MgB4 (Pnma), +1.2% biaxial strain in the (100) plane by SevenNet-0 (machine-learned potential) => volume 9.0 Å³/atom [experimental value: unstrained MgB4 (Pnma): volume = 9.04 Å³/atom (diffraction)]
C40 NbSi2 by DFT (PBEsol) => elastic constant C33 468.5 GPa, elastic constant C44 138.6 GPa, Poisson's ratio (Hill average) 0.185, longitudinal speed of sound in a polycrystal 8.213 km/s, transverse speed of sound in a polycrystal 5.105 km/s, elastic Debye temperature 688.8 K [experimental value: C33 = 468 GPa (single crystal, resonant ultrasound spectroscopy), C44 = 145.3 GPa (single crystal, resonant ultrasound spectroscopy), Poisson's ratio = 0.18 (single crystal, isotropic average of resonant ultrasound elastic constants), Debye temperature = 608 K (calorimetric, low-temperature specific heat)]
CrMnGe (P63/mmc) by DFT (r2SCAN) (remark: doubtful) => volume 13.4 Å³/atom
MnNiRhTa (I-4m2, No. 119), -0.75% uniaxial strain along [001] by PET-OMat-S (machine-learned potential) => energy relative to the unstrained cell 0.382 meV/atom, uniaxial stress, positive in tension -1.153 GPa
FrKMnF5 (Pmmm), +3.6% shear strain between [001] and [100] by hybrid DFT (HSE06) (remark: doubtful) => hole mass (harmonic mean over directions) 2.599 m_e
Ag2GeNiSe4 (Pmn2_1, No. 31) by DFT (r2SCAN) => calculated band gap 0.00 eV
C5H8Te3 (C2/c), at 2 GPa by HSE06+D3 => lattice constant a 11.21 Å, lattice constant b 8.300 Å, lattice constant c 9.317 Å, density 3.562 g/cm³, mean distance to the nearest neighbour 1.325 Å, shortest distance from Te to its first shell of neighbours 2.008 Å
ordered Ta0.25Nb0.75N (C2/m, No. 12) by PET-OMat-S (machine-learned potential) => transverse speed of sound in a polycrystal 4.234 km/s, elastic Debye temperature 633.3 K
Ag2BeSe4Sn (I-42m, No. 121), +2% biaxial strain in the (001) plane by SCAN+rVV10 => density of states within about 0.2 eV of the Fermi level 0.059 states/eV per atom
RuScZn5 (P4/mmm, No. 123), +2.4% biaxial strain in the (001) plane, other dimensions held by MACE-MPA-0 (machine-learned potential) (remark: doubtful: it relaxed to a cell whose proportions differ from the given one's by over 8%) => energy relative to the unstrained cell 9.961 meV/atom, mean in-plane stress, positive in tension 3.609 GPa
CoCu2Ni3 (P3m1, No. 156), +1.2% uniaxial strain along [11-20] by PBEsol+DMFT => largest lasting moment of a d shell in the paramagnet 1.031 μB, largest instantaneous moment of a d shell 1.686 μB, mass enhancement of the quasiparticles 2.301
Co2CuAl4 (C2/m) by PET-OMat-S (machine-learned potential) => volume 13.6 Å³/atom
GeO4Ti (I-4, No. 82), +0.75% biaxial strain in the (001) plane by hybrid DFT (HSE06) => calculated smallest direct gap 6.342 eV
C8H9NOSe (P-1, No. 2), at 1.5 GPa by GAM (remark: doubtful) => electron effective mass 3.59 m_e
C2H6Cu (P2_1/c, No. 14) by r²SCAN+D3(BJ) => density 2.322 g/cm³, mean distance to the nearest neighbour 1.189 Å, lattice constant a 3.751 Å, lattice constant b 5.967 Å, lattice constant c 6.391 Å, β of the conventional cell 110.6 °
Co4Ga2LaY2 (C2/m, No. 12) by PET-OMat-S (machine-learned potential) => shear modulus (Hill average) 33.87 GPa, Young's modulus (Hill average) 90.53 GPa, Poisson's ratio (Hill average) 0.336, longitudinal speed of sound in a polycrystal 4.434 km/s, transverse speed of sound in a polycrystal 2.202 km/s, elastic Debye temperature 279.3 K
Mn8Sn (I4/mmm, No. 139) by PET-OMat-S (machine-learned potential) => volume 11.9 Å³/atom
epsilon-Fe2N-type CW2, +1% biaxial strain in the (11-20) plane by MACE-MPA-0 (machine-learned potential) => volume 12.9 Å³/atom
Ca4Zn2Al (R-3m) by hybrid DFT (HSE06) => formation energy -0.13 eV/atom
HIMnO (Pmc2_1, No. 26), -3% biaxial strain in the (010) plane by DFT (r2SCAN) => hole mass (harmonic mean over directions) 0.507 m_e, largest spin moment on one atom 4.512 μB, energy relative to the unstrained cell 7.866 meV/atom, mean in-plane stress, positive in tension -2.484 GPa
ordered Ba0.75Ca0.25O (Cmmm, No. 65) by DFT (PBEsol) => volume 18.9 Å³/atom
F6NiSr2 (Cmce, No. 64) by DFT (PBEsol) => largest spin moment on one atom 1.681 μB
TiWAs (P-62m) by MACE-MPA-0 (machine-learned potential) (remark: without LO-TO splitting) => highest zone-center phonon 279 cm-1
Zr3NbN (Pm-3m) by MS0 => calculated band gap 0.00 eV